Simulation summary

formula; space group; method; result; measured
NaPdAg; No. 216; HSE06 with spin-orbit coupling; "distance between the Fermi level and the nearest Weyl or Dirac point by HSE06 0.49 eV; separation of the Weyl points nearest the Fermi level by HSE06 0.22 Å⁻¹; least gap on a sphere around the nearest Weyl or Dirac point by HSE06 0.056 eV; log10 of the conduction electrons per cm³ at 300 K by HSE06 21.2"; -
Rb2ScAlAs4; P42/m; r2SCAN+rVV10; volume 29.1 Å³ per atom; -
Sr₃Al₂O₅Te; No. 198; r2SCAN; volume 19.3 Å³ per atom; -
LaPdSn; No. 189; PBEsol; resistivity at 300 K of a square wire 8 nm wide 38.1 μΩ cm; -
Hg₂SnF₄; No. 87; r2SCAN+rVV10; theoretical band gap 1.50 eV; -
wurtz-kesterite Li₂ZnSnSe₄; -; HSE06; theoretical least direct gap 2.60 eV; band gap = 2.0 eV (powder, diffuse reflectance)
GePS; No. 63; r2SCAN; theoretical band gap 0.81 eV; -
Ag₉Au₇S₈; No. 166; r2SCAN; "electronic permittivity 9.06; lowest optical vibration at Γ -3 cm⁻¹; highest vibration at Γ, with the longitudinal shift 377 cm⁻¹"; -
Zn₂In(BO₃)I₂; No. 146; HSE06; theoretical least direct gap 3.87 eV; -
CsHfIO₆; No. 13; r2SCAN; electronic permittivity 3.72; -
scandium monogermanide; No. 63; r2SCAN; root-mean-square Fermi velocity 5.00 10⁵ m/s; -
brannerite-type cadmium metavanadate; No. 12; r2SCAN; theoretical least direct gap 2.62 eV; -